Al<sub>5</sub>As<sub>3</sub>NSb (Cm)
functional: DFT-HSE06
remark: doubtful: it includes the strain energy of another functional's geometry
E<sub>f</sub>: -0.44 eV per atom

Cs4K2SbP (P-6m2), -1% uniaxial strain along [0001]
functional: DFT-PBEsol
computed band gap: 0.22 eV

CdNRhSr<sub>2</sub> (P4/mmm), ε_[001] = +1%, uniaxial
functional: DFT (LDA)
volume per atom: 21.4 Å³ per atom

O<sub>6</sub>P<sub>4</sub>S (P2<sub>1</sub>/c), under an applied pressure of 1 GPa
functional: PET-OMat-S+D3(BJ) (machine-learned potential)
remark: without LO-TO splitting
top zone-centre optical mode: 916 1/cm

Ag<sub>5</sub>Mg<sub>4</sub>Sr (P4/mmm)
functional: PET-OMat-S (machine-learned potential)
stiffness matrix element C44: 29.12 GPa
Poisson's ratio (Voigt–Reuss–Hill average): 0.312
longitudinal sound velocity v<sub>l</sub> (polycrystalline): 3.700 km s⁻¹
polycrystalline transverse sound velocity: 1.933 km s⁻¹
Debye temperature derived from elastic moduli: 234.8 K

CO (Pnma)
functional: DFT (LDA)
computed minimum direct band gap: 5.463 eV

ClOYb (R-3m), ε_[11-20] = -1%, uniaxial
functional: HSE06+D3
length of lattice vector c: 28.01 Å
volumetric mass density: 6.838 g/cc
average nearest-neighbor distance: 2.367 Å
smallest first-neighbour distance of chlorine: 2.720 Å
longest Cl bond length in the first coordination shell: 2.738 Å
mean transverse normal strain: 0.359 %
observed: unstrained ClOYb (R-3m): a = 3.723, c = 27.78 Å (powder X-ray diffraction)

Cd<sub>6</sub>Mo (Fm-3m)
functional: DFT-PBEsol
longitudinal sound velocity v<sub>l</sub> (polycrystalline): 4.005 km s⁻¹
polycrystalline transverse sound velocity: 2.143 km s⁻¹
Debye temperature derived from elastic moduli: 258.6 K

IrPdGe (P4/nmm), +2% biaxial strain in the (100) plane, other dimensions held
functional: DFT-r2SCAN
average nearest-neighbor distance: 2.436 Å
smallest first-neighbour distance of iridium: 2.478 Å
longest Ir bond length in the first coordination shell: 3.156 Å

LuCrO4 (I41/amd), no spin
functional: DFT-r2SCAN
lattice constant a: 7.020 Å
length of lattice vector c: 6.190 Å
volumetric mass density: 6.336 g/cc
average nearest-neighbor distance: 1.794 Å
observed: LuCrO4 (I41/amd): a = 7.019, c = 6.19 Å (X-ray diffraction)

AuGe<sub>3</sub>Sc<sub>2</sub> (P3m1)
functional: PET-MAD-S 1.6 (machine-learned potential)
frequency of the lowest Γ-point optical mode (negative values denote imaginary frequencies): 70.90 1/cm

BaCaO6Zr2 (P4/mmm), in the BaCaTi2O6 lattice
functional: DFT-r2SCAN
computed minimum direct band gap: 4.051 eV

double perovskite Br<sub>6</sub>Cs<sub>2</sub>NaY, biaxial ε<sub>∥</sub> = -0.8%, (001) plane
functional: rSCAN
CBM effective mass: 1.28 m_0

GeCO4 (I-4)
functional: MACE-MPA-0 (machine-learned potential)
remark: without LO-TO splitting
top zone-centre optical mode: 929 1/cm

cubic O<sub>3</sub>SnSr, biaxial ε<sub>∥</sub> = +1.5%, (111) plane
functional: BLYP+D3(BJ)
remark: doubtful: the gap is so narrow that the bands may be inverted
hole effective mass (harmonic mean over directions): 1.183 m_0

Pd<sub>3</sub>Sc<sub>4</sub> (R-3m)
functional: DFT-PBEsol
E<sub>f</sub>: -0.72 eV per atom

Pd<sub>3</sub>Si (Pm-3m)
functional: rev-vdW-DF2
remark: without LO-TO splitting
top zone-centre optical mode: 240 1/cm

LiB3S5 (P1)
functional: DFT-r2SCAN
volume per atom: 18.2 Å³ per atom

As<sub>2</sub>LaNi (P4/nmm)
functional: PBEsol+DMFT
largest screened d-shell local moment in the paramagnetic phase: 0.110 Bohr magnetons
maximum instantaneous local moment of a d shell: 1.010 Bohr magnetons
quasi-particle mass in units of the bare band mass: 1.230

Cl<sub>2</sub>OV (C2/m), in the NbOCl<sub>2</sub> lattice
functional: r2SCAN+rVV10
average nearest-neighbor distance: 2.140 Å
mean bond length between the V site and its 2 nearest neighbours: 1.915 Å

C<sub>2</sub>H<sub>8</sub>N<sub>2</sub> (P2<sub>1</sub>/c), under an applied pressure of 3 GPa
functional: HSE06+BSE
binding energy E<sub>bind</sub> of the lowest momentum-direct exciton: 0.741 eV
first bright exciton energy E<sub>X</sub>: 5.405 eV
refractive index n at 589 nm with electron-hole interaction: 1.738

PtSe (R-3m)
functional: RPA@r2SCAN
E<sub>f</sub>: -0.25 eV per atom

As2SbTe3 (P-3m1)
functional: r2SCAN+rVV10
E<sub>f</sub>: 0.01 eV per atom

VMo2S4 (C2/m), +1.2% uniaxial strain along [001]
functional: DFT-PBEsol
volume per atom: 15.4 Å³ per atom
observed: unstrained VMo2S4 (C2/m): volume = 16.03 Å³/atom (diffraction)